{"formula": "bismuth antimonate", "sg": "I4_1/a", "measured": "BiSbO4 (C2/c): volume = 12.86 Å³/atom (293 K, diffraction)", "xc": "PBEsol", "volume [Å³ per atom]": 13}
{"formula": "MnPt4CoNi3", "sg": "Imm2", "xc": "SevenNet-0 (machine-learned potential)", "volume [Å³ per atom]": 13}